Computed values

The (11-20) face of Sr2CuO2Br (space group R-3m, no. 166) (4.0 Å thick film) was studied in HSE06, where its E_surf equals 0.56 J/m^2. Within HSE06, an iodine-on-sulfur substitution in LaAuSTe (space group Pbcm, no. 57) (1 in every 8 substituted) (remark: doubtful: it includes the strain energy of another functional's geometry) is found to have a substitution energy E_sub of 1.69 eV. Within HSE06+D3(BJ), a 2D sheet of TiSn2Pt2Se10 (space group C2/m, no. 12) (1L nanosheet) is found to have an IP of 6.10 eV. Within HSE06, the (100) face of PtSnTe (space group Pca21, no. 29) (13.0 Å thick film) (remark: doubtful: it includes the strain energy of another functional's geometry) is found to have an E_surf of 0.87 J/m^2. The (001) face of TiNi4P2 (space group P42/mnm, no. 136) (8.8 Å thick film) was studied in r2SCAN+rVV10, where its density of states N(E) averaged over approximately EF ± 0.2 eV equals 0.812 states/eV per atom. Within HSE06+D3(BJ), a niobium-on-sulfur substitution in SO3 (space group P21/c, no. 14) (1 in every 8 substituted) (remark: doubtful) is found to have a calculated largest gap near EF of 3.099 eV. Within HISS, the (100) surface of Rh3Pt7 (space group C2/m) (20.6 Å film) is found to have a vacuum work function of 4.87 eV. The (0001) face of Fe3As (space group P63/mmc, no. 194) (8.4 Å thick film) was studied in r2SCAN, where its mean nearest-neighbour distance equals 2.540 Å, its distance between the top and bottom atomic planes of the slab equals 6.737 Å and its minimum interatomic distance equals 2.496 Å. Within HSEsol, the (001) face of BaCuAs (space group P213, no. 198) (6.6 Å thick film) is found to have a calculated lowest direct band-gap energy E_dir of 1.718 eV. Within r2SCAN+rVV10, a neutral O vacancy in Hg2NiTeO6 (space group R-3) (40-atom cell, from the pure elements) (remark: not the ground state; doubtful: it includes the strain energy of another functional's geometry) is found to have a defect formation energy of 2.63 eV. The (001) face of VFe2Pd6 (space group Fmmm, no. 69) (11.5 Å thick film) was studied in PBEsol+DMFT, where its highest long-lived on-site d-electron moment in the paramagnetic (PM) phase equals 2.846 Bohr magnetons and its max. d-shell μ_inst equals 2.970 Bohr magnetons. RhZnSb (space group F-43m, no. 216) was studied in PET-OMat-S (machine-learned potential), where its lowest optical phonon frequency at Γ (imaginary shown as negative) equals 135.8 cm⁻¹. Within r2SCAN, a lutetium-on-strontium substitution in SrAl4O7 (space group C2/c, no. 15) (1 in every 4 substituted) is found to have a lattice parameter along the a axis of 13.02 Å, a b lattice parameter of 8.999 Å, a lattice parameter c of 5.514 Å, a mean dopant–neighbour distance over the 7 closest atoms of 2.412 Å and a volumetric strain based on volume per atom of -1.544 %. Within HSE12s, the (101) surface of V4Ru4Ir5 (space group I4/m) (10.5 Å film) is found to have a density of states N(E) averaged over approximately EF ± 0.2 eV of 0.655 states/eV per atom. Within LDA, Zr2PS2 (space group R-3m) is found to have an elastic stiffness constant C33 of 70.42 GPa, an elastic stiffness constant C44 of 18.51 GPa and a Poisson's ratio νH in the Hill approximation of 0.255. The (11-20) face of Cs3RbNa2As2 (space group P3m1, no. 156) (5.4 Å thick film) was studied in HSE06, where its IP equals 2.06 eV. Within r2SCAN+SOC, the (10-10) face of Hf2As (space group P-62m, no. 189) (12.5 Å thick film) is found to have a density of states N(E) averaged over approximately EF ± 0.2 eV of 0.630 states/eV per atom. Within optB88-vdW, the (100) face of Ca2Pt2Ge (space group Fdd2, no. 43) (7.3 Å thick film) (remark: doubtful: it includes the strain energy of another functional's geometry) is found to have an E_surf of 1.22 J/m^2. A germanium-on-bismuth substitution in Ca4BiTe2I (space group I4/mmm, no. 139) (1 in every 4 substituted) was studied in r2SCAN, where its total spin moment ms of the cell equals 1 Bohr magnetons and its largest single-site spin moment (m_max) equals 0.386 Bohr magnetons. Sr6RhPt (space group P-31c) was studied in HLE17, where its density of states N(E) averaged over approximately EF ± 0.4 eV equals 0.654 states/eV per atom. Within EAM (force field), the (0001) surface of MgAg3 (space group P63/mmc) (9.5 Å film) is found to have an E_surf of 0.77 J/m^2. The (100) face of Ruddlesden-Popper Ba2SnO4 (4.2 Å thick film) was studied in HSE06, where its calculated band gap Eg equals 3.55 eV. A neutral missing arsenic atom in YNi4As2 (space group P42/mnm, no. 136) (pure-element reservoirs, 28-atom supercell) was studied in BEEF-vdW (remark: doubtful: it includes the strain energy of another functional's geometry), where its defect formation energy equals 2.36 eV. A neutral gallium antisite on the gold site in Ca3Au2Ga7 (space group C2/m, no. 12) (periodic cell with 36 atoms) was studied in r2SCAN, where its density of states N(E) averaged over approximately EF ± 0.4 eV equals 0.316 states/eV per atom. C substituting for N in Y4N3 (space group Pm-3m) (1 in 24) was studied in HSE06, where its density of states N(E) averaged over approximately EF ± 0.4 eV equals 0.281 states/eV per atom. Bi3InTe6 (space group Cmc21, no. 36) was studied in LDA, where its calculated band gap Eg equals 0.18 eV. Within r2SCAN+SOC, the (100) face of Hf4NbC5 (space group I4/m, no. 87) (10.8 Å thick film) is found to have a calculated band gap Eg of 0.00 eV. Within r2SCAN, TiPt2Al4 (space group R-3m, no. 166) is found to have a magnetic moment of 0.14 μ_B/atom. The (100) face of CoAl3 (space group P42/mnm, no. 136) (15.5 Å thick film) was studied in PBEsol, where its vacuum work function equals 4.27 eV. Within rigid-ion Morse (force field), CaSnO3 (space group R-3, no. 148) is found to have an average volume per atom of 13.4 Å3/atom. When it is measured, the volume is 13.29 Å³/atom (diffraction). Within PBEsol+DMFT, the (101) surface of YCoSb2 (space group P4/nmm) (7.8 Å film) is found to have a calculated band gap Eg of 0.00 eV. The (11-20) face of InGa3AsSb3 (space group R3m, no. 160) (4.3 Å thick film) was studied in HISS (remark: doubtful: this k-mesh is coarse for a metal), where its IP equals 5.55 eV.